Calculated properties

When YNi$_4$Au$_3$O$_{12}$ (space group Im$\bar{3}$, cubic) is calculated with r2SCAN+U, the shear modulus G is 74.4 GPa, the Young's modulus (Y) is 198 GPa and the universal elastic anisotropy (A$_U$) is 0.14.
We ran r2SCAN+rVV10 on CuIn3P2Te2 (space group P-4m2) and found that its root-mean-square displacement of Cu along one axis at 0 K is 0.052 angstrom, its root-mean-square displacement of In along one axis at 0 K is 0.042 angstrom, its root-mean-square displacement of P along one axis at 0 K is 0.051 angstrom and its root-mean-square displacement of Te along one axis at 0 K is 0.040 angstrom.
We ran r2SCAN + spin-orbit coupling on MnTa$_3$S$_6$ (space group P6$_3$22, hexagonal) and found that its m$_L$(Mn) with spins along the c direction is 0.014 μB and its orbital contribution to the Mn magnetic moment with spins oriented along the a axis is 0.021 μB.
We ran r2SCAN meta-GGA on a neutral vacant Hf site (Va$_\text{Hf}$) in 211 MAX phase Hf$_2$AlC (under hafnium-rich conditions) (remark: ends as Al on Hf's site beside a vacancy of Al) and found that its formation enthalpy is 4.85 eV.
We ran r2SCAN + spin-orbit coupling on CrRh$_8$ (space group I4/mmm, tetragonal) and found that its MAE per unit volume is -0.69 MJ/m³ and its magnetocrystalline anisotropy (MCA) is -0.53 meV per magnetic atom.
When monoclinic BiSe$_2$(100) contacted by hexagonal TiB$_2$(10$\bar{1}$1) is calculated with r2SCAN+rVV10 with HSE06 band edges (remark: this method failed a lab check: a barrier's change between two metals on one substrate), the barrier height Φ$_{Bn}$ is -0.07 eV and the barrier height Φ$_{Bp}$ is 0.77 eV.
We ran r2SCAN+rVV10 and r2SCAN on ZrSeS (space group P3m1) and found that its polaron effective mass m$_p$* (holes) is 0.62 m0.
We ran r2SCAN + spin-orbit coupling on free holes in TlC$_4$O$_2$F$_2$ (space group P$\bar{1}$, triclinic) and found that its maximum power factor divided by relaxation time at 600 K is 19 ×10¹⁰ W/(m K² s).
When CrRe$_2$O$_8$ (space group C2/m, monoclinic) is calculated with r2SCAN + spin-orbit coupling, the local orbital moment on Cr with [1 0 0.46] as the spin quantisation axis is -0.059 μB, the local orbital moment on Re with [1 0 0.46] as the spin quantisation axis is -0.015 μB, the local orbital moment on Cr with [−0.12 0 1] as the spin quantisation axis is -0.026 μB and the local orbital moment on Re with [−0.12 0 1] as the spin quantisation axis is -0.005 μB.
We ran r2SCAN meta-GGA on the 197Au Mössbauer resonance in La$_2$Pd$_4$AuSb$_3$ (space group P$\bar{4}$m2, tetragonal) and found that its ΔE$_Q$(Au) is 1.69 mm/s, its electric field gradient V$_{zz}$ at Au is 16.0 ×10²¹ V/m² and its asymmetry parameter of the electric field gradient at Au is 0.00.
In experiments on ThOSe (P4/nmm), the band gap is 1.65 eV (single crystal, single-crystal optical absorption). We ran G0W0 from r2SCAN, plus r2SCAN's shift by spin-orbit coupling on thorium oxide selenide (ThOSe) (space group P4/nmm, tetragonal) (geometry: r2SCAN) and found that its theoretical band gap is 1.76 eV.
When SmRu2 (space group P63/mmc) is calculated with r2SCAN meta-GGA, the universal elastic anisotropy (A$_U$) is 0.34.
When free holes in Sn$_2$As$_2$Te$_5$ (space group P$\bar{3}$m1, trigonal) is calculated with r2SCAN + spin-orbit coupling (remark: The undoped crystal's own electrons and holes change the coefficient by 10 μV/K or more up to 10¹⁹ per cm³ at 300 K, up to 10²⁰ at 600 K and up to 10²⁰ at 900 K, and the second set's often at heavier doping and lower temperature too. Those values hang on the gap, and on giving electrons and holes the same relaxation time. r2SCAN usually makes a gap too narrow), the thermoelectric power (TEP) at room temperature with doping of 1e+21 per cubic centimetre is 37 uV/K.
We ran r2SCAN meta-GGA on Mg2PtAg (space group Pmmm) and found that its asymmetry parameter of the electric field gradient at Mg is 0.06, its electric field gradient V$_{zz}$ at Pt is -7.07 ×10²¹ V/m² and its asymmetry parameter of the electric field gradient at Pt is 0.92.
We ran r2SCAN meta-GGA on Ti$_{12}$IrIn$_3$ (space group P4/mmm, tetragonal) and found that its Weiss constant θ is 455 K.
When PtSn$_5$ (space group I4/mcm, tetragonal) is calculated with r2SCAN meta-GGA, the electric field gradient V$_{zz}$ at Pt is 7.04 ×10²¹ V/m² and the asymmetry parameter of the electric field gradient at Pt is 0.00.
We ran r2SCAN meta-GGA on Hf$_3$Pd$_2$AuAl$_3$ (space group P$\bar{6}$2m, hexagonal) and found that its electric field gradient V$_{zz}$ at Au is -10.1 ×10²¹ V/m², its asymmetry parameter of the electric field gradient at Au is 0.00, its magnitude of the Au quadrupole coupling constant is 134 MHz and its highest zero-field quadrupole resonance frequency of the Au nuclei is 66.9 MHz.
When MgHgSe2 (space group P3m1) is calculated with r2SCAN+rVV10, the root-mean-square displacement of Mg along one axis at 0 K is 0.063 angstrom, the root-mean-square displacement of Hg along one axis at 0 K is 0.049 angstrom and the root-mean-square displacement of Se along one axis at 0 K is 0.048 angstrom.
When Ti$_6$NiRh (space group I4/mmm, tetragonal) is calculated with r2SCAN meta-GGA, the electron count per formula unit in the interstitial region is 0.42.
When ScInIrO$_6$ (space group P$\bar{3}$1c, trigonal) is calculated with r2SCAN + spin-orbit coupling, the local orbital moment on Ir with [0.19 0 1] as the spin quantisation axis is -0.021 μB, the local orbital moment on O with [0.19 0 1] as the spin quantisation axis is 0.009 μB, the orbital moment μ$_L$ of Ir with magnetisation parallel to [120] is -0.020 μB and the orbital moment μ$_L$ of O with magnetisation parallel to [120] is 0.011 μB.
We ran HSE06 + spin-orbit coupling on La$_3$Si$_3$Cl$_2$ (space group C2/m, monoclinic) and found that its undoped electrical conductivity over relaxation time along the second principal axis at 900 K is 49 ×10¹⁸ per Ω m s.
We ran r2SCAN meta-GGA on the 197Au Mössbauer resonance in Au$_2$GeBi (space group R$\bar{3}$m, rhombohedral) and found that its ΔE$_Q$(Au) is 0.18 mm/s, its electric field gradient V$_{zz}$ at Au is 1.65 ×10²¹ V/m² and its asymmetry parameter of the electric field gradient at Au is 0.00.
We ran r2SCAN+rVV10 with HSE06 band edges on a rhombohedral InSe(0001)/orthorhombic BaCu$_2$S$_2$(101) junction and found that its valence band offset of the film with respect to the substrate is -0.91 eV and its conduction band offset of the film with respect to the substrate is -1.82 eV.
We ran r2SCAN with HSE06 band edges on a B interstitial (B$_\text{i}$) in aragonite-type praseodymium orthoborate (at the chemical potential limit most favorable to the defect) (remark: further charges may be stable) and found that its defect formation energy with E$_F$ halfway between the VBM and CBM is 2.29 eV.